Within PBEsol, Nb2MoZn [P4/mmm, #123] (-2.25% [110] uniaxial strain, lateral dimensions fixed) (remark: doubtful) is found to have an average Fermi velocity of 4.264 10⁵ m/s.
Within MS1, VNb2C2 [Immm, #71] is found to have a density of electronic states g(E) within roughly 0.2 eV on either side of the Fermi level of 0.423 states/eV per atom.
BiNbO4 [C2/c, #15] (-1% (001) biaxial strain) was studied in PBEsol (remark: without LO-TO splitting), where its ω_max(Γ) equals 736 cm⁻¹. In the lab, unstrained BiNbO4 (Pnna) shows a highest zone-centre phonon of 894 cm⁻¹ (powder, Raman scattering at room temperature).
Within PBEsol, Mg2In2O5 [R3m] (remark: without LO-TO splitting) is found to have an ω_max(Γ) of 667 cm⁻¹.
MoNb2S6 [R-3, #148] was studied in HSE06, where its theoretical energy band gap equals 0.0 eV.
Within SG4, ordered Cd0.5Zn0.5S0.75Te0.25 [R3m, #160] is found to have an atomic volume of 24 Å3/atom.
Within PBEsol, rock-salt CaTe [Fm-3m] (-3.6% biaxial strain in the (001) plane) is found to have a mass density of 4.743 g/cm³, an average nearest-neighbour interatomic distance of 3.036 Å, a shortest Te–neighbor distance in the first coordination shell of 3.036 Å, a longest Te–X distance (X = first-shell neighbor) of 3.184 Å and an out-of-plane strain normal to (001) of 1.077 %. Measurements on unstrained CaTe (B1, Fm-3m) find a density of 4.33 g/cm³.
LaMg2Si2 [I4/mmm, #139] was studied in r2SCAN, where its density of electronic states g(E) within roughly 0.2 eV on either side of the Fermi level equals 0.433 states/eV per atom, its direction-averaged ω_p equals 4.751 eV, its ħω_p,ab equals 3.348 eV, its intraband plasma energy for polarisation parallel to the c axis equals 6.730 eV, its ⟨ρλ⟩ (orientational average) equals 14.80 10⁻¹⁶ Ω m² and its basal-plane resistivity scaling figure of merit (ρ_0λ) equals 27.04 10⁻¹⁶ Ω m².